Simulation summary

PET-OMat-S (machine-learned potential) gives tetragonal Ni5Cd4Ga [P4/m] a bulk modulus B of 113 GPa.

PET-OMAD-S (machine-learned potential) gives ZrNb2Mo3N6 [P3m1] a bulk modulus B of 304 GPa.

PET-OMat-S (machine-learned potential) gives orthorhombic MgMnF4 [Cmmm] a bulk modulus B of 87 GPa.

PET-OMat-S (machine-learned potential) predicts that hexagonal tantalum monophosphide [P-6m2] (constrained to the MoP lattice) has a bulk modulus B of 295 GPa. Measurements on unstrained TaP (I41md) find a bulk modulus of 225 GPa (synchrotron XRD in a diamond anvil cell).

PET-OMat-S (machine-learned potential) gives cubic zinc thioindate a bulk modulus B of 66 GPa.

DFT-r2SCAN predicts that hexagonal In2ScAlO6 [P-6m2] has a bulk modulus B of 186 GPa.

PET-OMat-S (machine-learned potential) predicts that Ni4ZnAl3 [P4/mmm] has a bulk modulus B of 155 GPa.

MACE-MPA-0 (machine-learned potential) gives orthorhombic GdLaRu4Si4 [Cmmm] a bulk modulus B of 126 GPa.

DFT (LDA) gives MoO3 [Pm-3m] (on the lattice of OsO3) a bulk modulus B of 295 GPa.

EAM (force field) gives D023 TiAl3 [I4/mmm] a bulk modulus B of 50 GPa. In the lab, TiAl3 (tI8, I4/mmm) shows a bulk modulus of 105.6 GPa (polycrystal, average of single-crystal constants).

PET-OMat-S (machine-learned potential) predicts that monoclinic WMoN3F3 [Cm] has a bulk modulus B of 90 GPa.

EAM (force field) gives rhombohedral Mg2AuCu3 [R-3m] a bulk modulus B of 102 GPa.